Simulation summary

Crystal & Space group & System & Method & Remark & Result & measured \\
\hline
Zn3SiGe2P6 & C2, monoclinic & - & B3LYP & - & G_VRH 54.26 GPa; polycrystalline Young's modulus (Hill) 131.6 GPa; frequency of the highest optical mode at Γ in the computed cell 456.9 cm^-1; mixing enthalpy with respect to P-4m2 ZnGeP2 and P-4m2 ZnSiP2 -0.474 meV/atom; Poisson's ratio (Hill) 0.212; longitudinal acoustic velocity (polycrystalline average) 6.297 km s⁻¹ & - \\
ordered Ta0.5Nb1.5Rh2In & Amm2, orthorhombic & - & PET-OMat-S (machine-learned potential) & - & G_VRH 33.31 GPa; polycrystalline Young's modulus (Hill) 92.69 GPa; frequency of the highest optical mode at Γ in the computed cell 234.2 cm^-1; mixing enthalpy with respect to I4/mmm Ta2Rh2In and I4/mmm Nb2Rh2In -1.013 meV/atom; Poisson's ratio (Hill) 0.391; longitudinal acoustic velocity (polycrystalline average) 4.192 km s⁻¹ & - \\
La2Ag3AuSi4 & C222, orthorhombic & - & PET-OMat-S (machine-learned potential) & - & G_VRH 51.88 GPa; polycrystalline Young's modulus (Hill) 131.9 GPa; frequency of the highest optical mode at Γ in the computed cell 409.9 cm^-1; mixing enthalpy with respect to I4/mmm LaAg2Si2 and I4/mmm LaAu2Si2 -5.966 meV/atom; Poisson's ratio (Hill) 0.271; longitudinal acoustic velocity (polycrystalline average) 4.653 km s⁻¹ & - \\
KMgCuSe2 & P2/c & - & PET-OMat-S (machine-learned potential) & - & G_VRH 8.26 GPa; polycrystalline Young's modulus (Hill) 21.70 GPa; Poisson's ratio (Hill) 0.314; longitudinal acoustic velocity (polycrystalline average) 2.954 km s⁻¹; speed of sound (shear waves, polycrystal) 1.538 km s⁻¹; elastic Debye temperature θ_D 170.6 K & - \\
SrCaBi3 & C2/c, monoclinic & - & MACE-MPA-0 (machine-learned potential) & - & G_VRH 14.45 GPa; polycrystalline Young's modulus (Hill) 38.29 GPa; frequency of the highest optical mode at Γ in the computed cell 131.6 cm^-1; mixing enthalpy with respect to Immm Ca2Bi3 and Immm Sr2Bi3 7.159 meV/atom; Poisson's ratio (Hill) 0.325; longitudinal acoustic velocity (polycrystalline average) 2.808 km s⁻¹ & - \\
Ca3Pb6BiSb2 & C2/m, monoclinic & - & PET-OMat-S (machine-learned potential) & - & G_VRH 7.67 GPa; polycrystalline Young's modulus (Hill) 21.40 GPa; Poisson's ratio (Hill) 0.394; longitudinal acoustic velocity (polycrystalline average) 2.307 km s⁻¹; speed of sound (shear waves, polycrystal) 0.964 km s⁻¹; elastic Debye temperature θ_D 104.0 K & - \\
LaIn2BiS4 & P2/m, monoclinic & - & PBEsol & - & G_VRH 20.39 GPa; polycrystalline Young's modulus (Hill) 52.99 GPa; frequency of the highest optical mode at Γ in the computed cell 255.0 cm^-1; Poisson's ratio (Hill) 0.299; longitudinal acoustic velocity (polycrystalline average) 3.591 km s⁻¹; speed of sound (shear waves, polycrystal) 1.922 km s⁻¹ & - \\
HfTiBS & P63mc & - & MACE-MPA-0 (machine-learned potential) & - & G_VRH 96.44 GPa; polycrystalline Young's modulus (Hill) 237.4 GPa; second-order elastic constant C11 263.6 GPa; second-order elastic constant C12 82.81 GPa; second-order elastic constant C13 87.35 GPa; second-order elastic constant C33 280.6 GPa & - \\
Cs2ZnF4 & I4/mmm, tetragonal & - & PBEsol & - & G_VRH 14.46 GPa; polycrystalline Young's modulus (Hill) 37.90 GPa; second-order elastic constant C11 59.89 GPa; second-order elastic constant C12 25.90 GPa; second-order elastic constant C13 20.64 GPa & - \\
Hf2VMo2 & R-3m, rhombohedral & - & PET-MAD-S 1.6 (machine-learned potential) & - & G_VRH 53.93 GPa; polycrystalline Young's modulus (Hill) 145.2 GPa; second-order elastic constant C11 225.2 GPa; second-order elastic constant C12 131.4 GPa; second-order elastic constant C13 112.9 GPa; second-order elastic constant C33 251.2 GPa & - \\
TiWCN & Amm2, orthorhombic & - & SevenNet-0 (machine-learned potential) & - & G_VRH 104.6 GPa; polycrystalline Young's modulus (Hill) 276.9 GPa; Poisson's ratio (Hill) 0.323; longitudinal acoustic velocity (polycrystalline average) 6.241 km s⁻¹; speed of sound (shear waves, polycrystal) 3.191 km s⁻¹; elastic Debye temperature θ_D 487.4 K & - \\
BaSr2La3N3O3 & Cm & - & MACE-MPA-0+D3(BJ) (machine-learned potential) & - & G_VRH 51.66 GPa; polycrystalline Young's modulus (Hill) 131.4 GPa; frequency of the highest optical mode at Γ in the computed cell 433.9 cm^-1; mixing enthalpy with respect to R3m BaLaNO and R3m SrLaNO 3.407 meV/atom; Poisson's ratio (Hill) 0.272; longitudinal acoustic velocity (polycrystalline average) 5.173 km s⁻¹ & - \\
ordered Mg0.2Hg0.8Se0.4Te0.6 & R3m, rhombohedral & - & PET-OMat-S (machine-learned potential) & - & G_VRH 12.68 GPa; polycrystalline Young's modulus (Hill) 34.02 GPa; second-order elastic constant C11 57.49 GPa; second-order elastic constant C12 26.46 GPa; second-order elastic constant C13 23.08 GPa; second-order elastic constant C33 61.36 GPa & - \\
Mg2GaSi & Amm2, orthorhombic & - & SevenNet-l3i5 (machine-learned potential) & - & G_VRH 17.75 GPa; polycrystalline Young's modulus (Hill) 48.28 GPa; Poisson's ratio (Hill) 0.360; longitudinal acoustic velocity (polycrystalline average) 5.118 km s⁻¹; speed of sound (shear waves, polycrystal) 2.393 km s⁻¹; elastic Debye temperature θ_D 297.4 K & - \\
ordered Ba0.5Ca0.5As & P-6m2, hexagonal & - & PBEsol & - & G_VRH 24.03 GPa; polycrystalline Young's modulus (Hill) 60.79 GPa; second-order elastic constant C11 73.23 GPa; second-order elastic constant C12 34.46 GPa; second-order elastic constant C13 24.86 GPa; second-order elastic constant C33 73.55 GPa & - \\
RuGa2 & Fddd, orthorhombic & - & PET-OMAD-S (machine-learned potential) & - & G_VRH 83.84 GPa; polycrystalline Young's modulus (Hill) 215.1 GPa; Poisson's ratio (Hill) 0.283; longitudinal acoustic velocity (polycrystalline average) 5.369 km s⁻¹; speed of sound (shear waves, polycrystal) 2.953 km s⁻¹; elastic Debye temperature θ_D 408.1 K & Debye temperature = 450 K (orthorhombic TiSi2 type, ceramic, from elastic constants, ultrasonic pulse echo) \\
Ti5Mo3 & Im-3m, cubic & - & EAM (force field) & - & G_VRH 69.49 GPa; polycrystalline Young's modulus (Hill) 181.2 GPa; second-order elastic constant C11 212.0 GPa; second-order elastic constant C12 125.3 GPa; second-order elastic constant C44 95.33 GPa; Poisson's ratio (Hill) 0.304 & - \\
GaAlB2As4 & Amm2 & - & PET-OMAD-S (machine-learned potential) & - & G_VRH 54.65 GPa; polycrystalline Young's modulus (Hill) 136.8 GPa; Poisson's ratio (Hill) 0.251; calculated Vickers hardness (empirical relation) 8.253 GPa; longitudinal acoustic velocity (polycrystalline average) 5.829 km s⁻¹; speed of sound (shear waves, polycrystal) 3.360 km s⁻¹ & - \\
ordered LiMg0.5Zn0.5As & P-4m2, tetragonal & 1 + 1 superlattice & PET-OMat-S (machine-learned potential) & - & G_VRH 40.01 GPa; polycrystalline Young's modulus (Hill) 95.25 GPa; Poisson's ratio (Hill) 0.190; longitudinal acoustic velocity (polycrystalline average) 5.301 km s⁻¹; speed of sound (shear waves, polycrystal) 3.278 km s⁻¹; elastic Debye temperature θ_D 404.5 K & - \\
MgTi2Ta & Cmmm & - & PET-MAD-S 1.6 (machine-learned potential) & doubtful: it relaxed to a cell whose proportions differ from the given one's by over 8% & G_VRH 40.30 GPa; polycrystalline Young's modulus (Hill) 105.1 GPa; Poisson's ratio (Hill) 0.304; longitudinal acoustic velocity (polycrystalline average) 4.631 km s⁻¹; speed of sound (shear waves, polycrystal) 2.456 km s⁻¹; elastic Debye temperature θ_D 307.9 K & - \\
RbK2Cu3AsP & R3m & - & MACE-MPA-0 (machine-learned potential) & - & G_VRH 10.39 GPa; polycrystalline Young's modulus (Hill) 26.78 GPa; frequency of the highest optical mode at Γ in the computed cell 339.3 cm^-1; mixing enthalpy with respect to R-3m RbK2Cu3As2 and R-3m RbK2Cu3P2 6.773 meV/atom; Poisson's ratio (Hill) 0.289; longitudinal acoustic velocity (polycrystalline average) 3.053 km s⁻¹ & - \\
IrGe & P213, cubic & - & MACE-MPA-0 (machine-learned potential) & - & G_VRH 48.45 GPa; polycrystalline Young's modulus (Hill) 135.1 GPa; second-order elastic constant C11 283.4 GPa; second-order elastic constant C12 179.0 GPa; second-order elastic constant C44 46.10 GPa; Poisson's ratio (Hill) 0.395 & - \\
TiCu4Al & Cmmm, orthorhombic & - & MACE-MPA-0 (machine-learned potential) & - & G_VRH 55.34 GPa; polycrystalline Young's modulus (Hill) 147.8 GPa; Poisson's ratio (Hill) 0.335; longitudinal acoustic velocity (polycrystalline average) 5.632 km s⁻¹; speed of sound (shear waves, polycrystal) 2.806 km s⁻¹; elastic Debye temperature θ_D 399.1 K & - \\
MgPt6Ag & Fm-3m, cubic & - & PBEsol & - & G_VRH 73.71 GPa; polycrystalline Young's modulus (Hill) 199.4 GPa; second-order elastic constant C11 289.5 GPa; second-order elastic constant C12 193.3 GPa; second-order elastic constant C44 98.15 GPa; Poisson's ratio (Hill) 0.353 & - \\